Compound, Space group, Case, Functional, Remark, Result, experimental value
cobalt telluride (CoTe2), No. 58, -, PET-MAD-S 1.6 (machine-learned potential), -, volume 21.8 Å³/atom, volume = 21.60 Å³/atom (diffraction)
In2Al2BAs5, No. 8, -, PBEsol, -, lattice constant a 20.84 Å; lattice constant b 3.964 Å; lattice constant c 5.694 Å; density 4.909 g/cm³; mean distance to the nearest neighbour 2.345 Å; β of the conventional cell 105.8 °, -
lithium titanium sulfide (LiTi3S6), No. 164, "Ti-site Zr (site 1 of 2), 1 in 12", PBE+D3(BJ), -, substitution energy -0.41 eV, -
LaNiBN(100) slab, No. 129, 5.6 Å film, r²SCAN, -, density of states within about 0.2 eV of the Fermi level 0.491 states/eV per atom, -
Bi4SeTe5, No. 10, "isolated sheet, 1 layer", HSE06, -, calculated smallest direct gap 1.770 eV, -
CaPd2Ge2, I4/mmm, "Ga substituting for Ge, 10% Ga", PBE, -, lattice constant a 4.362 Å; lattice constant c 10.16 Å; mean distance from the doped site to its 5 nearest neighbours 2.540 Å; change in volume per atom 0.172 %, -
Ge3Si7, No. 8, "neutral Si vacancy defect (site 3 of 7), 30-atom cell", PBE, -, mean outward shift of the defect site's first shell of neighbours -0.168 Å; largest shift of a host atom 0.235 Å, -
C54 TiGe2(001) slab, No. 70, 8.7 Å film, PBEsol, -, work function 4.11 eV, -
hafnium titanium nitride (HfTiN), No. 65, "neutral N vacancy defect (next to 2 Hf and 4 Ti), 24-atom cell", r²SCAN, -, density of states within about 0.4 eV of the Fermi level 0.510 states/eV per atom, -
Y2Si2O7, -, "slab cut parallel to the (110) plane, about 11 Å thick", WC, -, ionization energy 6.32 eV, -
tungsten molybdenum sulfide (WMoS4), No. 187, "neutral Mo vacancy defect, 24-atom cell", PBE+D3(BJ), "doubtful: the moment doesn't fit the electron count, so bands are partly filled on this k-mesh", net spin moment of the cell 1.812 μB; largest spin moment on one atom 0.237 μB, -
Ti3TaNi2Al6, P2/m, "(100) surface, 6.7 Å film", SevenNet-0 (machine-learned potential), -, surface energy 1.45 J/m2, -